First-principles data

Task: estimate the SevenNet-0 (machine-learned potential) result for PdTeI (001) (space group P4_2/mmc, No. 131) (11.2 Å slab).
Answer: surface energy per unit area 0.03 J m-2

Task: estimate the optB88-vdW result for the neutral point defect Va_Pt (site 2 of 5) in AgPt12Mg3 (space group P4/mmm, No. 123) (32-atom supercell, referenced to the pure elements) (remark: doubtful: it includes the strain energy of another functional's geometry).
Answer: E_f 1.07 eV

Q: What does DFT (PBEsol) give for InCuS2 (110) (space group Pnma, No. 62) (9.2 Å slab)?
A: The calculated minimum direct energy gap is 0.763 eV.
In experiments on bulk InCuS2 (chalcopyrite, I-42d), the band gap is 1.5 eV.

Q: What does r2SCAN+rVV10 give for the neutral point defect Va_V (site 1 of 5) in FeV11 (space group C2/m, No. 12) (24 atoms/cell)?
A: The density of states within about 0.4 eV of the Fermi energy is 1.283 states/eV per atom.

Task: estimate the MS-PBEl result for SO3 (space group P21/c).
Answer: calculated widest DOS gap near the Fermi level EF 6.083 eV and calculated energy separation between the highest filled and lowest empty states 6.083 eV

Task: estimate the HSE12s result for the neutral point defect Va_La (next to 1 As, 2 Ge and 3 Te) in La6Ge2AsTe3 (space group P-1, No. 2) (36 atoms/cell).
Answer: density of states within about 0.4 eV of the Fermi energy 0.217 states/eV per atom

Task: estimate the r2SCAN meta-GGA result for the point defect Cd_Tl in a sheet of TlCaI3 (substitution level 1/6) (remark: doubtful).
Answer: conduction band minimum below the vacuum level 3.85 eV

Q: What does HSE06 hybrid DFT give for AuAg3S2 (010) (space group Ibam, No. 72) (19.0 Å slab)?
A: The mean nearest-neighbour (NN) spacing is 2.473 angstrom, the vertical distance between the film's topmost and bottommost nuclei is 17.05 angstrom and the shortest interatomic distance is 2.360 angstrom.

Task: estimate the HSE06 hybrid DFT result for Pb6SnSe4Te3 (space group Cm).
Answer: calculated widest DOS gap near the Fermi level EF 0.604 eV and calculated energy separation between the highest filled and lowest empty states 0.604 eV

Task: estimate the DFT-LDA result for the point defect B_Si in ZnCu2SiSe2Te2 (space group C2, No. 5) (substitution level 1/4) (remark: doubtful: it includes the strain energy of another functional's geometry).
Answer: substitution energy E_sub 0.96 eV

Q: What does AM05 give for the point defect Sr_Y (site 1 of 3) in InSc2Y3N6 (space group C2, No. 5) (substitution level 1/9) (remark: doubtful: it includes the strain energy of another functional's geometry)?
A: The substitution energy E_sub is 3.76 eV.

Task: estimate the r2SCAN meta-GGA result for Zr2PbBaO6 (space group Cm, No. 8).
Answer: lattice constant a 5.979 angstrom, lattice parameter b 5.912 angstrom and length of lattice vector c 8.364 angstrom

Task: estimate the r2SCAN meta-GGA result for the point defect Ir_Fe in Fe2B (space group I4/mcm, No. 140) (substitution level 1/16).
Answer: density of states within about 0.4 eV of the Fermi energy 0.496 states/eV per atom, spin polarization near EF -32.06 %, net μ_spin per cell 34.03 μ_B and highest spin magnetic moment among all atomic sites 2.408 μ_B

Task: estimate the r2SCAN+rVV10 result for A15 Mo3Pt (space group Pm-3n).
Answer: density of states within about 0.4 eV of the Fermi energy 0.971 states/eV per atom

Task: estimate the r2SCAN+rVV10 result for the neutral point defect Va_Se (next to 2 Mo and 1 W) in Mo3WS4Se4 (space group Pmm2, No. 25) (24-atom supercell, referenced to the pure elements).
Answer: E_f 3.18 eV

Q: What does DFT (PBEsol) give for CuCa2O3 (100) (space group Immm, No. 71) (4.8 Å slab)?
A: The calculated band-gap energy is 0.00 eV.
In experiments on bulk CuCa2O3 (Immm), the band gap is 1.7 eV (electron spectroscopy).